Calculated properties

PBEsol run on PbH4 (Cmcm) finished: average volume per atom = 11 Å^3/atom
PBEsol+D3(BJ) run on Cd8S7Se (P3m1, #156) finished: average volume per atom = 25 Å^3/atom
PBE run on Cd6Se5Te (P3m1, #156) finished: average volume per atom = 31 Å^3/atom
MACE-MPA-0 (machine-learned potential) run on ZnCdSi2O6 (R3, #146) finished: average volume per atom = 11 Å^3/atom
MACE-MPA-0 (machine-learned potential) run on RhCuAl intermetallic (Pmmm, #47) finished: average volume per atom = 16 Å^3/atom
PBE run on yttrium lutetium aluminum oxide (YLuAl2O6) (P-3m1, #164), (0001)-plane biaxial strain: +0.8% finished: average volume per atom = 12 Å^3/atom
PBE run on Ni (Fm-3m), -1.5% uniaxial strain along [110] finished: average volume per atom = 11 Å^3/atom; vs experiment: unstrained Ni (Fm-3m): volume 10.94 Å³/atom (diffraction)
PBE+D3(BJ) run on Mo3WS5Se3 (Cm, #8), (100)-plane biaxial strain: +2.4% finished: average volume per atom = 19 Å^3/atom
r²SCAN run on SnZnPSb (I212121, #24) finished: average volume per atom = 27 Å^3/atom
PBEsol run on TaV4WC6 (P-6), -0.8% biaxial strain in the (0001) plane finished: average volume per atom = 10 Å^3/atom
PBEsol run on cubic WO3, (110)-plane biaxial strain: -2% finished: average volume per atom = 13 Å^3/atom; vs experiment: unstrained WO3 (P21/c): volume 13.22 Å³/atom (diffraction)
PBE+U run on CoRb6Ge2O8 (P-1, #2) finished: average volume per atom = 21 Å^3/atom
PET-OMat-S (machine-learned potential) run on Al4P3As (Amm2, #38) finished: average volume per atom = 22 Å^3/atom
PET-MAD-S 1.6 (machine-learned potential) run on Heusler LiAg2Sn (Fm-3m) finished: average volume per atom = 18 Å^3/atom; vs experiment: volume 17.90 Å³/atom (293 K, diffraction)
PET-OMat-S+D3(BJ) (machine-learned potential) run on cadmium mercury sulfide (Cd2HgS3) (P3m1, #156) finished: average volume per atom = 25 Å^3/atom
SevenNet-0 (machine-learned potential) run on vanadium tungsten oxide (VWO5) (Pmc21, #26) finished: average volume per atom = 17 Å^3/atom
PBEsol run on wurtzite HgTe (P63mc) finished: average volume per atom = 35 Å^3/atom; vs experiment: HgTe (F-43m): volume 33.70 Å³/atom (diffraction)
PBE run on AlPt intermetallic (R-3m, #166) finished: average volume per atom = 15 Å^3/atom
r²SCAN run on lanthanum titanium bismuth oxide (La3TiBi2O9) (Cmmm, #65) finished: average volume per atom = 15 Å^3/atom
CHGNet 0.3.0+D3(BJ) (machine-learned potential) run on lead bismuth titanium oxide (PbBi2TiO6) (R32, #155), under 6 GPa pressure finished: average volume per atom = 15 Å^3/atom
PET-OMat-S (machine-learned potential) run on Ga2AsP (Cm, #8) finished: average volume per atom = 22 Å^3/atom
PBE run on LaRu3Si2 (P6/mmm), at 8 GPa finished: average volume per atom = 16 Å^3/atom; vs experiment: LaRu3Si2 (P63/m) at ambient pressure: volume 16.55 Å³/atom (diffraction)
MACE-MPA-0 (machine-learned potential) run on Zn2SSe (P3m1, #156), (0001)-plane biaxial strain: +1% finished: average volume per atom = 22 Å^3/atom
PBEsol run on RuNiAl2 intermetallic (P4/mmm, #123) finished: average volume per atom = 13 Å^3/atom
PET-MAD-S 1.6 (machine-learned potential) run on zirconium tantalum silicide (ZrTa3Si2) (Pmc21, #26), (001)-plane biaxial strain: -1.5% finished: average volume per atom = 16 Å^3/atom
r²SCAN run on vanadium germanide (V3Ge) (P63/mmc, #194) finished: average volume per atom = 14 Å^3/atom; vs experiment: V3Ge (Pm-3n): volume 13.55 Å³/atom (diffraction)
PET-OMAD-S+D3(BJ) (machine-learned potential) run on SnCs2GeBr3Cl3 (Pmmm, #47), (001)-plane biaxial strain: -1.5% finished: average volume per atom = 31 Å^3/atom
PBE+U run on gadolinium scandium silver germanide (Gd4Sc5Ag5Ge8) (Immm, #71) finished: average volume per atom = 21 Å^3/atom
Tersoff (force field) run on bromellite (BeO), +2% uniaxial deformation along [11-20] finished: average volume per atom = 8 Å^3/atom; vs experiment: unstrained BeO (P63mc): volume 6.90 Å³/atom (diffraction)
PBEsol run on Heusler SnNi2Cu finished: average volume per atom = 13 Å^3/atom; vs experiment: volume 13.05 Å³/atom (diffraction)
PBE+D3(BJ) run on cesium thallium bromide (CsTlBr3) (Pm-3m, #221) finished: average volume per atom = 39 Å^3/atom
LAK run on NiIn2 intermetallic (Fm-3m, #225) finished: average volume per atom = 21 Å^3/atom